Simulation summary

| Crystal | Space group | System | Functional | Remark | Result | lab value |
|---|---|---|---|---|---|---|
| Mg₄GaSn₅ | No. 123 | (110)-oriented surface, 7.1-Å-thick slab | r²SCAN+D3(BJ)-ATM | - | surface energy 0.60 J/m2 | - |
| SrIrZn2 | R-3m | - | DFT-PBEsol | - | volume 20.9 Å³/atom | - |
| Hf₃PdNi₂Al₃ | No. 189 | - | DFT-PBEsol | - | density of states within about 0.2 eV of the Fermi level 0.401 states/eV per atom | - |
| Mg₃Y₃PtSi₂ | No. 189 | neutral platinum-on-magnesium antisite, vs. pure elements, 27 atoms/cell | DFT-PBEsol | - | formation energy -0.79 eV | - |
| SiAs | - | neutral silicon vacancy (site 2 of 3) in a sheet, calculated in a cell of 36 atoms | DFT-PBEsol | - | ionization potential 4.95 eV | - |
| TiNb5Mo6 | Immm | neutral Nb vacancy (site 2 of 3), 24-atom cell, from the pure elements | DFT (r2SCAN) | - | formation energy 4.48 eV | - |
| Ta₃V₃Rh₂ | No. 155 | - | hybrid DFT (HSE06) | doubtful: the average over energy may be far from the value at the Fermi level itself, and can even change the other way | density of states within about 0.4 eV of the Fermi level 0.506 states/eV per atom | - |
| MgCd₃SeTe₃ | No. 38 | neutral selenium vacancy, vs. pure elements, 32 atoms/cell | r²SCAN+D3(BJ) | - | formation energy 3.12 eV | - |
| L12 Pt₃In | No. 221 | - | DFT (LDA) | - | density of states within about 0.4 eV of the Fermi level 0.719 states/eV per atom | - |
| TaW | No. 2 | neutral tungsten vacancy (site 3 of 4), W-rich environment, 32 atoms per supercell | DFT-PBEsol | - | formation energy 3.97 eV | - |
| La₃CuSnS₇ | No. 173 | - | hybrid DFT (HSE06) | - | computed widest gap near the Fermi level 2.875 eV; computed gap between filled and empty levels 2.875 eV | - |
| LaIr₂GaGe | No. 129 | (100)-oriented surface, 10.5-Å-thick slab | rev-vdW-DF2 | - | work function 3.99 eV | - |
| MgMn₂F₆ | No. 148 | (0001)-oriented surface, 15.2-Å-thick slab | DFT-PBEsol | doubtful: the cell's symmetry or starting geometry may have kept it from a lower structure | electron affinity 4.29 eV | - |
| Ti₂N₂O | No. 36 | - | DFT (LDA) | doubtful: it includes the strain energy of another functional's geometry | formation energy -2.10 eV/atom | - |
| CoPt₃Ni₃ | No. 160 | - | DFT-PBEsol | - | lowest optical phonon at the zone centre (negative if imaginary) 44.84 cm⁻¹ | - |
| RuAl₂ | No. 70 | (001)-oriented surface, 4.4-Å-thick slab | optB86b-vdW | - | computed band gap 0.00 eV | bulk RuAl2 (Fddd): band gap 0.3 eV (polycrystal, 95% dense, Arrhenius fit of resistivity above 500 K) |
| Mo₄GaSe₈ | No. 119 | tellurium at the selenium position (3-fold site), site fraction 1/16 | DFT (r2SCAN) | doubtful: the cells may differ in a second way, such as a distortion that only some of them made, so their differences needn't come from the stated change | density of states within about 0.4 eV of the Fermi level 0.273 states/eV per atom; spin polarisation near the Fermi level -22.63 %; net spin moment of the cell 2 μB; largest spin moment on one atom 0.226 μB | - |
| HfPdTe₄ | No. 164 | phosphorus at the tellurium position (next to 3 Pd), site fraction 1/16 | r²SCAN+SOC | doubtful: it includes the strain energy of another functional's geometry | substitution energy 0.74 eV | - |
| Na₄BaAs₂ | No. 166 | neutral barium-on-sodium antisite (11-fold site), calculated in a cell of 28 atoms | DFT (r2SCAN) | doubtful: the moment doesn't fit the electron count, so bands are partly filled on this k-mesh | net spin moment of the cell 0.778 μB; largest spin moment on one atom 0.051 μB | - |
| Sc₆ON₄ | No. 12 | - | DFT-PBEsol | - | density of states within about 0.4 eV of the Fermi level 0.272 states/eV per atom; shear modulus (Hill average) 131.1 GPa; Young's modulus (Hill average) 314.0 GPa; highest zone-centre vibration of the computed cell 564.5 cm⁻¹; energy of mixing from Sc6N5 and Sc6O5 in the C2/m structure -39.91 meV/atom; Poisson's ratio (Hill average) 0.198 | - |
| Cs₂IrFCl₅ | No. 107 | neutral chlorine vacancy (site 1 of 2), vs. pure elements, 36 atoms/cell | DFT-PBEsol | - | formation energy 2.24 eV | - |
| NiAu3 | P4/mmm | (110) surface, 10.2 Å film | DFT-PBEsol | - | mean distance to the nearest neighbour 2.649 Å; distance between the film's outermost nuclei 8.164 Å; shortest distance between two atoms 2.538 Å | - |
| ZrTiSiGe | No. 6 | (010)-oriented surface, 12.9-Å-thick slab | DFT-PBEsol | - | surface energy 1.85 J/m2 | - |
| BaMgS₂O₈ | No. 148 | tellurium at the sulfur position, site fraction 1/8 | DFT (r2SCAN) | - | substitution energy 4.01 eV | - |
| Ba₂Ca₇ | No. 162 | - | DFT (r2SCAN) | - | density of states within about 0.2 eV of the Fermi level 1.260 states/eV per atom | - |
| ordered GeSe₀.₅Te₀.₅ | No. 26 | - | rev-vdW-DF2 | - | lowest optical phonon at the zone centre (negative if imaginary) 18.90 cm⁻¹ | - |
| Pd₅Au₂Zn₂ | No. 12 | (010)-oriented surface, 4.0-Å-thick slab | DFT (r2SCAN) | - | density of states within about 0.2 eV of the Fermi level 0.464 states/eV per atom | - |
| LaZnGa₃ | No. 107 | lithium at the gallium position (5-fold site), site fraction 1/15 | DFT (r2SCAN) | - | substitution energy 0.54 eV | - |
| NiAgPd₂In | No. 8 | - | MACE-MPA-0 (machine-learned potential) | - | volume 16.6 Å³/atom | - |
| Ca₂Zn₃Ga₄Al | No. 115 | - | r²SCAN+SOC | doubtful | density of states within about 0.4 eV of the Fermi level 0.265 states/eV per atom | - |
| weissbergite (TlSbS₂) | No. 2 | (100)-oriented surface, 8.6-Å-thick slab | sX-LDA | - | electron affinity 3.92 eV | - |
| ordered Mg₁.₅Zn₀.₅Au | No. 123 | - | DFT (r2SCAN) | doubtful | density of states within about 0.4 eV of the Fermi level 0.253 states/eV per atom | - |